Calculated properties

WMoS<sub>4</sub> (Cm, #8), 2D sheet, number of layers: 2 | PBE0@PBE | calculated lowest direct band-gap energy E<sub>dir</sub>: 2.881 eV [lab value: bulk Mo0.5W0.5S2 (alloy, 2H, P63/mmc): smallest direct gap 1.94 eV (80 K, reflectance spectroscopy)]
Zr<sub>2</sub>TiSnN<sub>4</sub>Cl<sub>4</sub> (Fmm2, #42), 2D sheet, number of layers: 2 | HSE | calculated lowest direct band-gap energy E<sub>dir</sub>: 2.426 eV
hexagonal-diamond Ge(10-10) surface (P6<sub>3</sub>/mmc, #194), hydrogen-terminated film, 3.5 Å thick | GGA-PBEsol | calculated lowest direct band-gap energy E<sub>dir</sub>: 1.399 eV
rhombohedral LaAlO<sub>3</sub> | HSE | calculated lowest direct band-gap energy E<sub>dir</sub>: 5.377 eV [lab value: band gap 5.6 eV (single crystal, optical measurement)]
CuPt-ordered InAlP2 (R3m), (11-20) surface, 8.1 Å film | HSE | calculated lowest direct band-gap energy E<sub>dir</sub>: 2.513 eV [lab value: Al0.5In0.5P (alloy, F-43m): smallest direct gap 2.69 eV (film, 5 K)]
AlBN<sub>2</sub>(11-20) surface (P3m1, #156), slab thickness = 4.3 Å | DFT-LDA | calculated lowest direct band-gap energy E<sub>dir</sub>: 1.932 eV
ZnTe(110) surface, slab thickness = 8.7 Å | HSE06@PBE | calculated lowest direct band-gap energy E<sub>dir</sub>: 2.530 eV [lab value: bulk ZnTe (F-43m): band gap 2.26 eV (298 K)]
Li<sub>4</sub>C<sub>2</sub>PN<sub>3</sub>(110) surface (Amm2, #38), slab thickness = 8.0 Å | r²SCAN | calculated lowest direct band-gap energy E<sub>dir</sub>: 3.369 eV
BiInSe<sub>3</sub> (P2<sub>1</sub>/m, #11), 2D sheet, 1L | PBE0@PBE | calculated lowest direct band-gap energy E<sub>dir</sub>: 1.692 eV
GeSc2Se2Te2 (Imm2), (100) surface, 8.6 Å film | GGA-PBE | calculated lowest direct band-gap energy E<sub>dir</sub>: 0.633 eV
Li<sub>2</sub>HfO<sub>3</sub>(100) surface (C2/m, #12), slab thickness = 14.0 Å | GGA-PBEsol | calculated lowest direct band-gap energy E<sub>dir</sub>: 4.585 eV
MoSeTe (P6<sub>3</sub>mc, #186), 2D sheet, 1L | GLLB-SC | calculated lowest direct band-gap energy E<sub>dir</sub>: 1.873 eV
ZnCl<sub>2</sub>(100) surface (Pna2<sub>1</sub>, #33), slab thickness = 6.4 Å | PBE0@PBE | calculated lowest direct band-gap energy E<sub>dir</sub>: 6.703 eV
1T-HfS<sub>2</sub>, 2D sheet, number of layers: 2 | DFT-LDA | calculated lowest direct band-gap energy E<sub>dir</sub>: 1.849 eV
SnSi<sub>2</sub>Ge<sub>3</sub>(11-20) surface (P3m1, #156), hydrogen-terminated film, 6.1 Å thick | revPBE | calculated lowest direct band-gap energy E<sub>dir</sub>: 1.645 eV
In<sub>2</sub>Hf<sub>2</sub>O<sub>7</sub>(010) surface (C2/m, #12), slab thickness = 13.5 Å | GGA-PBE | calculated lowest direct band-gap energy E<sub>dir</sub>: 2.782 eV
Mg<sub>2</sub>CdZnS<sub>4</sub>(11-20) surface (R-3m, #166), slab thickness = 7.4 Å | GGA-PBEsol | calculated lowest direct band-gap energy E<sub>dir</sub>: 1.100 eV
MgZnO<sub>2</sub>(11-20) surface (P3m1, #156), slab thickness = 4.9 Å | HSE06@PBE | calculated lowest direct band-gap energy E<sub>dir</sub>: 3.983 eV [lab value: MgZnO2 (alloy, P63mc): band gap 4.5 eV (film)]
InS (Pnnm, #58) | PBE+D3 | calculated lowest direct band-gap energy E<sub>dir</sub>: 1.711 eV [lab value: smallest direct gap 2.58 eV (orthorhombic, single crystal, 10 K, optical absorption)]
chalcopyrite ZnSnP2 (I-42d) | HSE06@PBE | calculated lowest direct band-gap energy E<sub>dir</sub>: 1.674 eV [lab value: band gap 1.45 eV (chalcopyrite, 300 K, direct, undoped)]
B1 CaTe(001) surface, slab thickness = 12.6 Å | HSE | calculated lowest direct band-gap energy E<sub>dir</sub>: 2.522 eV
Bi<sub>2</sub>Sb<sub>2</sub>Se<sub>3</sub>Te<sub>3</sub> (Pm, #6), 2D sheet, 1L | HSE06+D3(BJ) | calculated lowest direct band-gap energy E<sub>dir</sub>: 1.146 eV
WMoSe4 (Pmma), sheet, 1 layer | PBE+D3(BJ) | calculated lowest direct band-gap energy E<sub>dir</sub>: 1.525 eV [lab value: bulk WMoSe4 (alloy, P63/mmc): smallest direct gap 1.56 eV (optical absorption at room temperature)]
SbAs (R3m), (11-20) surface, 14.2 Å film | DFT-LDA (remark: doubtful: the gap is so narrow that the bands may be crossed or inverted) | calculated lowest direct band-gap energy E<sub>dir</sub>: 0.225 eV
SnSi<sub>3</sub>(11-20) surface (P3m1, #156), hydrogen-terminated film, 6.0 Å thick | GGA-PBE | calculated lowest direct band-gap energy E<sub>dir</sub>: 2.459 eV
NaYF<sub>4</sub>(11-20) surface (R-3m, #166), slab thickness = 5.9 Å | PBE0@PBE | calculated lowest direct band-gap energy E<sub>dir</sub>: 8.839 eV
In<sub>2</sub>GaAl<sub>2</sub>P<sub>5</sub> (R3m, #160) | r2SCAN0 | calculated lowest direct band-gap energy E<sub>dir</sub>: 2.883 eV
SnGeSi4 (Imm2), (010) surface, 18.0 Å film, hydrogen-capped | HSE06@PBE | calculated lowest direct band-gap energy E<sub>dir</sub>: 0.952 eV
YSc2N3 (Immm), (010) surface, 4.6 Å film | DFT-LDA | calculated lowest direct band-gap energy E<sub>dir</sub>: 0.365 eV
Al3P2As (I-4m2) | HSE06@PBE | calculated lowest direct band-gap energy E<sub>dir</sub>: 2.604 eV
orthorhombic KCNS(010) surface, slab thickness = 16.4 Å | HSE06@PBE | calculated lowest direct band-gap energy E<sub>dir</sub>: 5.341 eV
AlInGaPSb<sub>2</sub>(110) surface (C222<sub>1</sub>, #20), slab thickness = 17.2 Å | PBE0@PBE | calculated lowest direct band-gap energy E<sub>dir</sub>: 1.941 eV